DFT results

| formula | symmetry | system | method | remark | result | experiment |
|---|---|---|---|---|---|---|
| Mo$_{2}$WTaN$_{4}$ | C2 | neutral Mo monovacancy (site 1 of 2), 24-atom cell, chemical potentials of the pure elements | HSE06 | doubtful: it includes the strain energy of another functional's geometry | formation energy -1.78 eV | - |
| Hf3NbCN2 | Imm2 | neutral C vacancy, 35-atom cell, from the pure elements | PET-OMAD-S (machine-learned potential) | - | formation energy 1.37 eV | - |
| Yb$_{2}$OS$_{2}$ | P2$_{1}$/c | (010) facet, 6.7 Å thick film | HSE06 | 4f levels left out | ionization energy 6.60 eV | - |
| ZnNiCoZr | F-43m | - | MACE-MPA-0 (machine-learned potential) | - | lowest optical phonon at the zone centre (negative if imaginary) 164.9 cm⁻¹ | - |
| ZnSe | P42/mnm | - | HSE06 | - | theoretical band gap 2.56 eV | ZnSe (cubic, F-43m): band gap 2.67 eV (300 K) |
| TiO | P-62m | Pb substituting for Ti (3-fold site), 1 in 18 | PET-MAD-S 1.6 (machine-learned potential) | - | substitution energy 4.90 eV | - |
| Ca2Au4Ga3Sn | P-4m2 | neutral Au vacancy (site 2 of 3), 30-atom cell, from the pure elements | HSE06 | doubtful: it includes the strain energy of another functional's geometry | formation energy 0.98 eV | - |
| Ta$_{2}$La$_{3}$N$_{6}$ | I4/mmm | (101) facet, 11.9 Å thick film | r²SCAN+SOC | doubtful: it includes the strain energy of another functional's geometry | surface energy 1.33 J/m² | - |
| chalcopyrite silver aluminum telluride | - | Cr substituting for Ag, site fraction 1/8 | r²SCAN+rVV10 | - | theoretical widest gap near the Fermi level 0.953 eV; theoretical gap between filled and empty levels 0.953 eV | undoped AgAlTe2 (I-42d): band gap 2.35 eV |
| Y3PdZn3Si2 | P31m | neutral Y vacancy, 27-atom cell, from the pure elements | r2SCAN | - | formation energy 3.80 eV | - |
| Ba$_{2}$As | Pnma | Si substituting for As, site fraction 1/8 | r²SCAN+SOC | - | density of states within about 0.4 eV of the Fermi level 0.691 states/eV per atom | - |
| GaAgPd$_{2}$ | P4/mmm | (110) facet, 6.2 Å thick film | PBEsol | - | surface energy 1.28 J/m² | - |
| Sc$_{2}$AsSb | P6$_{3}$/mmc | Sn substituting for Sb, site fraction 1/8 | HISS | - | density of states within about 0.4 eV of the Fermi level 0.154 states/eV per atom | - |
| Al$_{5}$Co$_{2}$Ti | I4/mmm | Ni substituting for Co, site fraction 1/8 | HSE06 | - | substitution energy -0.54 eV | - |
| Al$_{3}$GaAs$_{2}$Sb$_{2}$ | Cm | - | TM | doubtful | electron effective mass 0.27 electron masses | - |
| Pd$_{3}$Pt$_{2}$ | I4/mmm | - | r²SCAN+SOC | - | density of states within about 0.4 eV of the Fermi level 1.499 states/eV per atom | - |
| Nb4Mo | I4/m | (110) surface, 5.1 Å film | mBEEF | - | density of states within about 0.2 eV of the Fermi level 1.210 states/eV per atom | - |
| InCdRbCl$_{6}$ | P312 | neutral H interstitial defect, 27-atom supercell | r²SCAN+D4 | - | net spin moment of the cell 1 μB; largest spin moment on one atom 0.336 μB | - |
| Zr6RhAs2 | P31m | neutral As-on-Zr antisite (14-fold site), 27-atom cell | HSEsol | - | density of states within about 0.4 eV of the Fermi level 0.532 states/eV per atom | - |
| Co$_{3}$Hf$_{2}$Sc$_{2}$ | R-3m | - | PBEsol | - | density of states within about 0.2 eV of the Fermi level 0.578 states/eV per atom; shear modulus (Hill average) 55.61 GPa; Young's modulus (Hill average) 146.1 GPa; elastic constant C11 196.6 GPa; elastic constant C12 88.89 GPa; elastic constant C13 102.8 GPa | - |
| CdMgCs$_{2}$P$_{2}$ | P-4m2 | - | HSE06 | - | theoretical widest gap near the Fermi level 1.553 eV; theoretical gap between filled and empty levels 1.553 eV | - |
| Ag2ZnIn | I4/mmm | (100) surface, 6.2 Å film | LDA | doubtful: it includes the strain energy of another functional's geometry | surface energy 1.06 J/m² | - |
| InPtZr | F-43m | (110) facet, 11.2 Å thick film | PBEsol | - | work function 4.06 eV | - |
| BiSb$_{7}$O$_{4}$S$_{8}$ | I4mm | - | rev-vdW-DF2 | - | formation energy -0.74 eV per atom | - |